Benchmark for AgOCN (P21/m)

Density
- expt.: 4 g/cm³ (293 K)
- expt.: 4.09 g/cm³ (cyanate)
- calculated, r2SCAN+rVV10: 4.44 g/cm³
- calculated, r2SCAN+D4: 4.37 g/cm³
- calculated, rev-vdW-DF2: 4.07 g/cm³
- calculated, optB86b-vdW: 4.15 g/cm³
- calculated, rVV10: 4.135 g/cm³
- calculated, r2SCAN+D3(BJ): 4.385 g/cm³
- calculated, r2SCAN meta-GGA: 4.19 g/cm³

Volume
- expt.: 14.89 Å³/atom (diffraction)
- calculated, PBEsol+D3(BJ): 12.94 Å³/atom
- calculated, HSE06+D3(BJ): 14.98 Å³/atom
- calculated, PET-MAD-S 1.6+D3(BJ) (machine-learned potential): 14.05 Å³/atom
- calculated, r2SCAN+rVV10: 14 Å³/atom
- calculated, DFT-LDA: 13.3 Å³/atom
- calculated, r2SCAN meta-GGA: 14.87 Å³/atom
- calculated, HSE06+D3: 15.97 Å³/atom
- calculated, rev-vdW-DF2: 14.95 Å³/atom
- calculated, SevenNet-l3i5+D3(BJ) (machine-learned potential): 14.35 Å³/atom
- calculated, r2SCAN+D3(BJ)-ATM: 14.35 Å³/atom
- calculated, r2SCAN+D4: 14.25 Å³/atom
- calculated, vdW-DF: 17.22 Å³/atom
- calculated, optB86b-vdW: 14.99 Å³/atom
- calculated, r2SCAN+D3(BJ): 14.19 Å³/atom

Highest zone-center phonon (calculated without LO-TO splitting)
- expt.: 2152 cm⁻¹ (powder, FT-IR absorption)
- calculated, DFT-LDA: 2278 cm⁻¹
- calculated, r2SCAN+rVV10: 2237 cm⁻¹
- calculated, r2SCAN+D3(BJ): 2245 cm⁻¹
- calculated, rev-vdW-DF2: 2216 cm⁻¹
- calculated, HSE06+D3: 2305 cm⁻¹
- calculated, PET-MAD-S 1.6+D3(BJ) (machine-learned potential): 2213 cm⁻¹
- calculated, rVV10: 2158 cm⁻¹

Formation energy
- expt.: -88.3 kJ/mol, or -0.229 eV/atom (formation enthalpy, 298.15 K)
- expt.: -95.4 kJ/mol, or -0.2472 eV/atom (formation enthalpy)
- expt.: -21.2 kcal/mol, or -0.23 eV/atom (formation enthalpy, cyanate, single crystal)
- expt.: -23.1 kcal/mol, or -0.25 eV/atom (formation enthalpy, calorimetry)
- calculated, rVV10: -0.328 eV/atom
- calculated, RPA@r2SCAN: -0.208 eV/atom
- calculated, SevenNet-l3i5+D3(BJ) (machine-learned potential): -0.264 eV/atom
- calculated, r2SCAN meta-GGA: -0.285 eV/atom
- calculated, HSE06+D3(BJ): -0.213 eV/atom
- calculated, r2SCAN+D4: -0.294 eV/atom
- calculated, r2SCAN+D3(BJ): -0.308 eV/atom
- calculated, rev-vdW-DF2: -0.291 eV/atom
- calculated, r2SCAN+rVV10: -0.29 eV/atom
- calculated, optB86b-vdW: -0.271 eV/atom